Computed values

CuAg3Cl4 (space group P-43m, no. 215) by GFN1-xTB (tight binding) -> lowest Γ-point phonon frequency excluding acoustic modes (imaginary reported as negative) 44.09 1/cm
GeBiSbSe4, sheet by HSE06@PBE -> calculated direct gap E_g,dir 0.841 eV
LaNi4Cu (space group P-6m2, no. 187), +1.5% [0001] uniaxial strain, lateral dimensions fixed by DFT (PBE) -> mean density of states in a window of roughly ±0.2 eV centred on E_F 0.945 states/eV per atom, spin polarization P close to the Fermi level -31.54 %, highest spin magnetic moment among all atomic sites 0.162 Bohr magnetons
MoO3-II by rVV10 -> energy per atom referenced to the P21/c structure 25.72 meV per atom
15R-ZnS, under uniaxial strain of -3.6% in the [11-20] direction by DFT (PBEsol) -> unit cell dimension a 3.795 Å, c 46.79 Å, calculated density 4.271 g/cm3, avg. NN distance r_NN 2.305 Å, shortest S–neighbor distance in the first coordination shell 2.304 Å, maximum first-shell bond length around sulfur 2.319 Å [observed: unstrained ZnS (15R, R3m): a = 3.82, c = 46.8 Å (hexagonal axes); unstrained ZnS (hexagonal, P63mc): density 4.09 g/cm³]
LaNbO4 (space group P2_1, no. 4) by DFT (PBEsol) -> calculated band gap E_g 3.31 eV [observed: LaNbO4 (C2/c): optical gap 4.35 eV (from a fit that allows for excitons, at an unstated temperature, by diffuse reflectance, on a powder)]
tetragonal perovskite SrZrO3, (001) plane strained biaxially by +2.4% by CHGNet 0.3.0+D3(BJ) (machine-learned potential) -> volume per atom 14.6 Å³ per atom [observed: unstrained SrZrO3 (Pnma): volume 13.79 Å³/atom (diffraction)]
cubic BaSnO3, initialized in the P4mm phase by HSE06@PBE -> calculated direct gap E_g,dir 2.946 eV [observed: smallest direct gap 3.5 eV (cubic perovskite, approximate)]
HfTiO4 (space group P4/nbm, no. 125), geometry optimized from the Pban phase by DFT (PBEsol) -> ΔH_f -3.38 eV atom⁻¹ [observed: HfTiO4 (orthorhombic alpha-PbO2 type, disordered, Pbcn): formation enthalpy -2034 kJ/mol (powder, 298 K, oxide-melt solution calorimetry with tabulated oxide enthalpies)]
Ca3GeS (space group Pnma) by MACE-MPA-0 (machine-learned potential) -> B_0 40 GPa
2H-CuInO2 (space group P63/mmc) by DFT (PBE) -> volume per atom 14.3 Å³ per atom [observed: CuInO2 (R-3m): volume 13.60 Å³/atom (diffraction)]
MgZnGe2O6 (space group R3, no. 146) by DFT (PBEsol) -> electron effective mass m* 0.28 m₀
Ir2PtCuAl8 (space group C222, no. 21), under uniaxial strain of -1.2% in the [001] direction by MACE-MPA-0 (machine-learned potential) -> volume per atom 15.7 Å³ per atom
VSe2 (space group P-3m1, no. 164) by rev-vdW-DF2 (remark: not the ground state) -> mean density of states in a window of roughly ±0.2 eV centred on E_F 0.643 states/eV per atom, mean carrier speed at the Fermi energy 3.215 10⁵ m/s, spin polarization P close to the Fermi level -2.04 %, highest spin magnetic moment among all atomic sites 0.529 Bohr magnetons
K2SnCl6 (space group Fm-3m, no. 225), pressurized to 1 GPa by HSEsol -> calculated band gap E_g 3.52 eV
WMn3Zn4 (space group P4/mmm, no. 123) by DFT (PBE) (remark: doubtful: it includes the strain energy of another functional's geometry) -> ΔH_f 0.15 eV atom⁻¹
V6GeAl (space group Pm-3, no. 200) by DFT (PBE) (remark: doubtful: it includes the strain energy of another functional's geometry) -> ΔH_f -0.23 eV atom⁻¹
Ge6S5Se (space group P-3m1, no. 164) by PET-OMAD-S (machine-learned potential) -> elastic tensor component C44 60.90 GPa
TiSiC2 (space group P3m1, no. 156), under uniaxial strain of -0.5% in the [0001] direction by DFT (PBE) -> calculated band gap E_g 1.11 eV
wurtzite ZnO (space group P6_3mc, no. 186) by DFT (PBE) -> volume per atom 12.4 Å³ per atom [observed: volume 11.80 Å³/atom (diffraction)]
BN, freestanding sheet, in-plane ε_xx = ε_yy = +0.75% by MS2 -> strain-induced change in total energy 3.130 meV per atom, mean normal membrane stress (tension positive) 2.692 N/m
Ti3NbIrCu5 (space group Amm2, no. 38), pressurized to 8 GPa by vdW-DF-C09 -> mean density of states in a window of roughly ±0.2 eV centred on E_F 0.541 states/eV per atom
V3Mn3Pb2 (space group Pm, no. 6) by MACE-MPA-0 (machine-learned potential) -> B_0 82 GPa
EuCu2Zn3 (space group Pnma) by PBE+U -> unit cell dimension a 12.92 Å, b 5.159 Å, c 6.548 Å
MoNbWC3 (space group P3m1, no. 156) by MACE-MPA-0 (machine-learned potential) -> ΔH_f -0.08 eV atom⁻¹
MnCdSb2S2 (space group Pm, no. 6) by DFT (LDA) -> calculated density 6.489 g/cm3, avg. NN distance r_NN 2.425 Å, unit cell dimension a 5.352 Å, b 3.609 Å, c 6.294 Å, β (conventional cell) 91.26 deg
WMoO6 (space group P4/mmm, no. 123) by DFT (r2SCAN) (remark: doubtful: it includes the strain energy of another functional's geometry) -> ΔH_f -2.12 eV atom⁻¹
W2S3Te (space group Imm2, no. 44) by DFT (LDA) -> calculated band gap E_g 0.37 eV
Ta3Ti2C5 (space group C2/m, no. 12), under uniaxial strain of +0.75% in the [010] direction by DFT (r2SCAN) -> unit cell dimension a 9.859 Å, b 4.456 Å, c 6.972 Å, calculated density 10.71 g/cm3, avg. NN distance r_NN 2.183 Å, shortest Ta–neighbor distance in the first coordination shell 2.188 Å
Ga2Al3Sb4As (space group R3m) by DFT (PBE) -> volume per atom 29.0 Å³ per atom
AgCoPdSn (space group Pm, no. 6) by vdW-DF-cx -> calculated band gap E_g 0.00 eV
CoNiB2 (space group Amm2, no. 38), (001) plane strained biaxially by -3% by DFT (LDA) -> mean density of states in a window of roughly ±0.2 eV centred on E_F 0.481 states/eV per atom, mean carrier speed at the Fermi energy 3.592 10⁵ m/s